Simulation summary

Crystal; Space group; Case; Functional; Volume per atom [Å³ per atom]; measured
InBiO4; Cmmm; -; vdW-DF2; 15; -
K3Ta2BiO9; P-3m1; -; r2SCAN+D3(BJ)-ATM; 13; -
ordered Sn0.25Ge0.75S0.5Se0.5; R3m; at 1.5 GPa; PET-OMAD-S (machine-learned potential); 21; -
HgSnSe; Cmme; (001) in-plane biaxial strain of +1%; r2SCAN+rVV10; 27; -
Ni3Si; Fm-3m; -; HISS; 10; -
ScNbAl4; F-43m; -; MS1; 17; -
CaTlInBr4; Cm; -; r2SCAN+rVV10+SOC; 33; -
BaZrF6 (barium hexafluorozirconate); Cmme; -; r²SCAN; 15; volume = 15.02 Å³/atom (293 K, diffraction)
AgGaGeSe4; I-4; +2.4% [100] uniaxial strain; r2SCAN+D3(BJ)-ATM; 25; -
PdCoO2 delafossite; -; -; vdW-DF2; 11; -
GaAl2N3; P6_3mc; (0001) in-plane biaxial strain of -1%; GGA-PBEsol; 11; -
Ga5P2AsSb2; R3m; -; MACE-MPA-0 (machine-learned potential); 25; -
Ca4La4IrRu; I4/mmm; (001) in-plane biaxial strain of -0.5%; PET-OMat-S (machine-learned potential); 37; -
LiZn2GaCd; I-4m2; -; PET-MAD-S 1.6 (machine-learned potential); 19; -
Ga2NSb; Pmc2_1; at 8 GPa; r²SCAN; 17; -
ordered Si0.5Sn0.25Ge0.25; Cc; -2% [001] uniaxial strain; HSEsol; 23; -
c-boron phosphide; -; (111) in-plane biaxial strain of -1.2%; r2SCAN+D3(BJ); 11; unstrained BP (F-43m): volume = 11.68 Å³/atom (diffraction)
LaYCo; Immm; +1.6% [100] uniaxial strain; r2SCAN+rVV10; 26; -
KB3S5; P1; -2.4% [010] uniaxial strain; HSE; 21; -
ScTiAl6; P-6m2; -; r2SCAN+D3(BJ); 16; -
Sr2Cu; I4/mmm; -; LDA; 31; -
KTlS; P2_1/m; -; PBEsol+D3(BJ); 28; -
WNbCu3Al3; P4mm; -; GGA-PBEsol; 14; -
SrNiZn2; R3m; -; HSE; 22; -